DFT results

- C2Si in No. 156: Tersoff (force field) lowest zone-center optical phonon frequency (negative if imaginary) 280.4 cm-1
- Ba3Zr2TiO9 in No. 123, +1% uniaxial strain along [110], other dimensions held: DFT-PBEsol theoretical E_g^dir 2.004 eV
- tin selenide (SnSe), two-dimensional crystal, +1% biaxial strain in its plane: SevenNet-0 (machine-learned potential) ΔE vs. the undeformed cell 1.230 meV/atom, avg. in-plane σ_2D (tension > 0) 0.403 N/m
- ZnSnSe2 in No. 6: mBJ harmonic average of the effective mass of holes over crystal directions 0.471 m_0
- LiCe2ZnIn2 in No. 187: PET-OMat-S (machine-learned potential) cell volume per atom 23.7 Å3/atom
- Sc2Nb2AuAg in No. 2, C2/m order: PET-OMat-S (machine-learned potential) cell volume per atom 19.5 Å3/atom
- InAl2AsSb2 in No. 8: DFT (LDA) cell volume per atom 27.7 Å3/atom
- ordered Ga0.5Al0.5Sb in No. 160: PET-MAD-S 1.6 (machine-learned potential) (remark: without LO-TO splitting) highest phonon wavenumber at q = 0 (without LO–TO splitting) 318 cm-1
- L12 FeCu3 in No. 221: MACE-MPA-0 (machine-learned potential) (remark: not the ground state) Hill shear modulus 49.14 GPa, Young's modulus (Voigt–Reuss–Hill average) 131.3 GPa, elastic stiffness c11 162.3 GPa, elastic stiffness c12 118.7 GPa, elastic stiffness c44 83.99 GPa, polycrystalline Poisson's ratio ν (Hill average) 0.336
- AlBP2 in P3m1: DFT-PBE elastic stiffness c33 290.5 GPa, elastic stiffness c44 56.45 GPa
- NaCuSc2Te4 in P4/mmm: AM05 formation energy per atom -0.75 eV atom⁻¹
- MoH6 in Im-3m: r2SCAN+rVV10 theoretical E_gap 0.00 eV
- TiSiN2O in Cc: SevenNet-0+D3(BJ) (machine-learned potential) Hill shear modulus 38.88 GPa, Young's modulus (Voigt–Reuss–Hill average) 101.4 GPa, polycrystalline Poisson's ratio ν (Hill average) 0.304, aggregate compressional wave velocity V_P 6.998 km/s, polycrystalline transverse sound velocity 3.716 km/s, Debye temperature from elastic constants 511.1 K
- BNO4 in No. 152: SevenNet-0 (machine-learned potential) cell volume per atom 8.1 Å3/atom
- Sr2HfZrO6 in P4/mmm: DFT-PBEsol cell volume per atom 13.9 Å3/atom
- SnSrTi2O6 in No. 123: DFT-r2SCAN (remark: doubtful) average electron effective mass 0.64 m_0
- Co3NiSi8 in No. 65, -1% biaxial strain in the (010) plane: DFT-PBE first-shell Si bond distance (max.) 2.348 Å, lattice strain Δd/d_0 of the (010) planes 1.272 %
- HfSiC2 in No. 156: MACE-MPA-0+D3(BJ) (machine-learned potential) lowest zone-center optical phonon frequency (negative if imaginary) -26.56 cm-1
- MoVC in No. 156, on the lattice of TaVC: DFT-PBEsol density of states N(E) averaged over approximately E_F ± 0.2 eV 0.539 states/eV per atom, average Fermi velocity 4.197 10⁵ m/s
- TaSiC2 in R3m: PET-OMat-S (machine-learned potential) Hill shear modulus 87.88 GPa, Young's modulus (Voigt–Reuss–Hill average) 228.9 GPa, elastic stiffness c11 355.0 GPa, elastic stiffness c12 113.0 GPa, elastic stiffness c13 100.8 GPa, elastic stiffness c33 400.9 GPa
- 1T-titanium diselenide: rev-vdW-DF2 density of states N(E) averaged over approximately E_F ± 0.2 eV 0.314 states/eV per atom, average Fermi velocity 4.174 10⁵ m/s
- Mn3As4O6F6 in I-43m: PBE+U cell volume per atom 15.7 Å3/atom
- tetragonal copper cadmium germanium selenide: DFT-PBEsol cell volume per atom 22.6 Å3/atom
- Li5PS4Cl2 in Amm2, -0.5% biaxial strain in the (001) plane: HSE06@PBE theoretical E_g^dir 4.003 eV
- PtNi2 in No. 63: DFT-PBE theoretical E_gap 0.00 eV
- ordered ZnS0.25Se0.375Te0.375 in No. 6, -4.5% biaxial strain in the (001) plane: DFT-PBE cell volume per atom 23.3 Å3/atom
- TaNbC2 in R-3m, +2.4% biaxial strain in the (0001) plane: PET-OMAD-S (machine-learned potential) ΔE vs. the undeformed cell 15.84 meV/atom, half-trace of the in-plane stress tensor (compression negative) 9.661 GPa
- ordered Hf0.5Zr0.5Br2Cl2 in No. 3: SevenNet-l3i5+D3(BJ) (machine-learned potential) cell volume per atom 29.9 Å3/atom
- ordered Cd0.75Zn0.25S in No. 6, +1% biaxial strain in the (001) plane: DFT-PBEsol harmonic average of the effective mass of holes over crystal directions 0.312 m_0, ΔE vs. the undeformed cell 1.324 meV/atom, half-trace of the in-plane stress tensor (compression negative) 1.076 GPa
- SbBAs2 in No. 164: r2SCAN+rVV10 cell volume per atom 19.7 Å3/atom
- Ba3SrNb2O9 in P63/mmc: DFT-PBEsol a-axis length 5.988 Å, lattice constant c 15.86 Å, mass per unit volume 5.592 g/cm3, nearest-neighbor distance averaged over all atoms 2.152 Å, shortest center-to-vertex distance in the O coordination polyhedron 1.876 Å, first-shell O bond distance (max.) 2.153 Å; vs experimental value: a = 6.064, c = 15.38 Å (diffraction)
- BaSrTiSnO6 in No. 47: rigid-ion Morse (force field) cell volume per atom 13.1 Å3/atom